Crystal, Space group, Case, Method, Remark, Mean atomic volume [A^3/atom], lab value
Ag2 Pb1 S4 Zn1, I-4, (001)-plane biaxial strain: -0.5%, r²SCAN, -, 23.7, -
Al1 Cu1, Pnma, -, GGA-PBEsol, -, 13.7, Al1 Cu1 (C2/m): volume 14.03 Å³/atom (diffraction)
Hf1 O8 Si1 Ti2, Cmm2, P = 4.5 GPa, HSE, -, 10.0, -
Nb2MoZn, P4/mmm, -, PET-OMat-S (machine-learned potential), -, 16.7, -
Pb1 Sc2, P6_3/mmc, -, GGA-PBEsol, -, 22.7, -
HfZrN2, Pmma, -, r²SCAN+SOC, -, 11.8, -
Nb1 Pt3, P4/mmm, -, optB88-vdW, -, 16.1, Nb1 Pt3 (P21/m): volume 15.35 Å³/atom (diffraction)
Hf1 Sb1 Sr1, I4/mmm, -, HSE, -, 29.4, -
ordered TaAs0.25P0.75, Cm, -, HSE, -, 16.0, -
Cd1 Co1 Mg2 Zn2, C2/m, -, r²SCAN+rVV10, -, 16.5, -
Ge2 La2 Se1, R-3m, -, GGA-PBEsol, -, 25.0, -
C1 Hf3, Immm, -, MS1, -, 18.0, -
Al6 Ir1 La1, P4/mmm, -, DFT-LDA, -, 18.8, -
As3 Ga1 In3 N1, P3m1, -, MS-B86bl, -, 24.1, -
S1 Zn1, R3m, (0001)-plane biaxial strain: +4.5%, Stillinger-Weber (force field), -, 20.6, unstrained S1 Zn1 (P63mc): volume 19.81 Å³/atom (diffraction)
As1 Ga4 In2 N1 P4, P1, (100)-plane biaxial strain: -1%, GGA-PBEsol, -, 20.1, -
H2 K1 N1, P2_1/m, -, SG4, -, 13.1, volume 13.86 Å³/atom (diffraction)
Ag1 Cu1 Zr1, I4mm, -, r²SCAN, -, 17.1, -
NbRuAs, F-43m, -, rSCAN, -, 17.4, -
Cs1 P1 Zn1, P-6m2, -, HSE, -, 28.6, -
As1 Ti2, I4/mmm, -, GGA-PBEsol, -, 15.5, -
Ag1 Pt1, P4/mmm, (1+1) SL, HSE, -, 16.2, -
C1 N1 Nb1 Zr1, Pmm2, -, GGA-PBEsol, -, 11.4, -
Cr3 Ta4, P6/mmm, -, BEEF-vdW, -, 15.6, -
CdNbPt2, P4/mmm, -, PET-OMAD-S (machine-learned potential), -, 16.4, -
Au1 Hf3 Sn1 Zr3, R3, -, N12, -, 20.6, -
Ba1 Mg2 N2, P-3m1, P = 3 GPa, r²SCAN, -, 15.2, -
BiSbOSe2, Cmc21, -, DFT-LDA, doubtful: it relaxed to a cell whose proportions differ from the given one's by over 8%, 22.6, -
C6 Hf1 Ti5, P-3m1, -, PET-OMat-S (machine-learned potential), -, 10.6, -
Al2 Ga2 In3 Sb7, I-4m2, -, r²SCAN, -, 31.7, -
Nb5Pd, Cmmm, -, MACE-MPA-0 (machine-learned potential), -, 17.6, -
Al1 Bi1 O6 Zn2, R3, -, r²SCAN, -, 10.8, -